Simulation summary

With r2SCAN+rVV10, we obtain for AcAuSb2 [P4/nmm] a formation energy from the elements of -0.84 eV/atom.

Experimentally, AgCO2 (P21/c) has a formation enthalpy of -337 kJ/mol. Calculations on AgCO2 [P21/c] with r2SCAN+D4 yield a formation energy from the elements of -0.85 eV/atom.

With r2SCAN+rVV10, we obtain for PrPd2Hg4Tl3 intermetallic [I-4m2, No. 119] a formation energy from the elements of -0.28 eV/atom.

With r2SCAN+rVV10, we obtain for the lithium copper zirconium sulfide LiCuZrS3 [Cmcm, No. 63] a formation energy from the elements of -1.37 eV/atom.

Calculations on Sm3SbO7 [Cmcm] with r2SCAN yield a formation energy from the elements of -3.17 eV/atom.

Calculations on the sodium lutetium rhodium hydride NaLuRhH6 [F-43m, No. 216] with r2SCAN yield a formation energy from the elements of -0.48 eV/atom.

Calculations on the rubidium platinum antimonide RbPtSb [P21/c, No. 14] with r2SCAN+rVV10 yield a formation energy from the elements of -0.54 eV/atom.

With r2SCAN+D4, we obtain for AlTe6I3 [R-3c] a formation energy from the elements of -0.20 eV/atom.